zirconium telluride Zr5Te6 (P-3m1, no. 164), sulfur replacing tellurium (site 3 of 3), 1 in 18 by r²SCAN => a-axis lattice constant 11.79 Å, c-axis lattice parameter 7.110 Å, ⟨d_NN⟩ (dopant site, 5-fold coordination) 2.739 Å, ΔV/V (per-atom volumes) -1.226 %
titanium germanide Ti5Ge3 (P-31m, no. 162), bismuth replacing germanium, 1 in 18 by BEEF-vdW => DOS near E_F (about ±0.4 eV) 0.823 states/eV per atom
Ti3RuZn2, (101) film, about 9 Å thick ({310} on the underlying cubic axes), with Nb for the outermost Ti by WC => DOS near E_F (about ±0.2 eV) 0.763 states/eV per atom, spin polarisation in the vicinity of the Fermi level -4.84 %, maximum site-projected spin moment 0.812 Bohr magnetons
Fe-Pd-Au compound Fe2Pd6Au (Fmmm, no. 69) by PBEsol (remark: without LO-TO splitting) => highest-frequency Γ mode without LO–TO splitting 219 cm⁻¹
AuCu14Zn (Amm2), neutral N interstitial, 48-atom cell by r²SCAN => DOS near E_F (about ±0.4 eV) 0.281 states/eV per atom
Mo2V2S7Se (P3m1, no. 156), neutral sulfur monovacancy (site 6 of 7), 36-atom cell, from the pure elements by r2SCAN+D3(BJ) => energy of formation 3.37 eV
Ca-Pt-Zn-Ga compound Ca2Pt4Zn3Ga (P-4m2, no. 115), neutral calcium monovacancy, 30-atom cell by PBEsol => DOS near E_F (about ±0.4 eV) 0.324 states/eV per atom
Co-Ni compound Co4Ni (I4/m, no. 87) by optB88-vdW+SOC => DOS near E_F (about ±0.4 eV) 1.178 states/eV per atom, maximum site-projected spin moment 1.602 Bohr magnetons, largest absolute orbital contribution to an atom's magnetic moment 0.074 Bohr magnetons
Zr-Ru-Pd compound Zr6Ru5Pd (Immm, no. 71), (001) facet, 20.7 Å film by r²SCAN => DOS near E_F (about ±0.2 eV) 0.634 states/eV per atom
Ta2MoWIr6Co6 (Imm2, no. 44) by PBEsol => ΔH_f -0.33 eV/atom
Co-Al compound Co2Al5 (R-3m, no. 166), (11-20) facet, 5.5 Å film by PBEsol => DOS near E_F (about ±0.2 eV) 0.772 states/eV per atom, spin polarisation in the vicinity of the Fermi level -32.21 %, maximum site-projected spin moment 1.056 Bohr magnetons
CsRb2MgBr5 (Immm) by r2SCAN+SOC => electron band mass 0.37 m_e
strontium lanthanum nickel oxide SrLaNiO4 (I4mm, no. 107), silicon replacing nickel, 1 in 5 by PBEsol => DOS near E_F (about ±0.4 eV) 0.185 states/eV per atom, spin polarisation in the vicinity of the Fermi level 10.04 %, net μ_spin per cell 1.093 Bohr magnetons, maximum site-projected spin moment 0.215 Bohr magnetons
PdAu3Cu4Sn4 (I4mm) by r²SCAN => volume 17.8 A^3/atom
HfTaNbN3 (P3m1), neutral Hf vacancy (site 2 of 2), 48-atom cell by HISS => DOS near E_F (about ±0.4 eV) 0.184 states/eV per atom
germanium(II) sulfide, indium replacing germanium in a sheet, 1 in 16 by HISS (remark: doubtful) => ionization potential (IP) 6.83 eV
Ca2Pd2Ag (Immm), (100) surface, 8.9 Å film by r2SCAN+SOC (remark: doubtful: it includes the strain energy of another functional's geometry) => surface energy 0.99 J/m2
SrPtTeO6 (P312, no. 149) by TM => directionally averaged hole effective mass (harmonic mean) 3.203 m_e
Ti2N2S (Cmc2_1, no. 36) by PBEsol (remark: doubtful) => directionally averaged hole effective mass (harmonic mean) 1.482 m_e
WTeO6 (R-3) by MACE-MPA-0 (machine-learned potential) => mixing energy relative to TeO3 and WO3 in the R-3c structure 10.54 meV/atom
caesium lead bromide (Cmcm, no. 63) by r²SCAN => volume 38.9 A^3/atom; vs experiment: CsPbBr3 (Pnma): volume = 39.83 Å³/atom (diffraction)
Nd2Ni2Al (Immm), (100) surface, 4.1 Å film by PBEsol (remark: doubtful) => shortest interatomic distance 2.311 Å
V-Mo compound V5Mo4 (I4/mmm, no. 139), neutral antisite molybdenum on the vanadium sublattice (next to 4 Mo and 4 V), 27-atom cell by HSE06 => DOS near E_F (about ±0.4 eV) 0.737 states/eV per atom
zinc orthosilicate (I-42m, no. 121) by HSE06 (remark: doubtful: it includes the strain energy of another functional's geometry) => ΔH_f -2.18 eV/atom; vs experiment: Zn2SiO4 (R-3): formation enthalpy = -1636.7 kJ/mol (298 K)
Cr-Ir compound Cr5Ir (P4/mmm, no. 123), iron replacing iridium, 1 in 4 by r²SCAN (remark: doubtful) => a-axis lattice constant 2.966 Å, c-axis lattice parameter 8.905 Å, ⟨d_NN⟩ (dopant site, 14-fold coordination) 2.722 Å, ΔV/V (per-atom volumes) -0.804 %
rubidium sodium arsenide Rb2NaAs (Cmcm, no. 63) by PBEsol => a-axis lattice constant 5.396 Å, unit cell dimension b 9.330 Å, c-axis lattice parameter 11.15 Å, ρ 3.182 g/cm³, mean NN distance 3.354 Å, As–neighbour distance averaged over the 3 closest atoms 3.113 Å
Sc-Pt-Pd compound Sc5PtPd2 (Fmmm, no. 69), neutral palladium monovacancy, 32-atom cell by HSE06 => DOS near E_F (about ±0.4 eV) 0.794 states/eV per atom
silver copper gallium sulfide AgCu2GaS4 (Pmn2_1, no. 31), (010) facet, 12.7 Å film by HSE06 => vacuum work function 5.89 eV
Y-Nb-Pd compound YNb2Pd9 (P4/mmm, no. 123), tantalum replacing niobium, 1 in 8 by r²SCAN => substitution energy E_sub -0.14 eV
BaAgAsTe3 (P2_1/m, no. 11), lanthanum replacing barium, 1 in 4 by HSE06 => computed largest gap near E_F 0.432 eV, computed energy gap between occupied and unoccupied states 0.000 eV
magnesium iridium oxide MgIrO4 (P2_1/c, no. 14), neutral antisite magnesium on the iridium sublattice, 24-atom cell, from the pure elements by OFR2 (remark: doubtful: it includes the strain energy of another functional's geometry) => energy of formation 0.22 eV
MgCu2SiS4 (Pmn2_1, no. 31), chromium replacing copper, 1 in 8 by optB88-vdW => net μ_spin per cell 5 Bohr magnetons, maximum site-projected spin moment 4.325 Bohr magnetons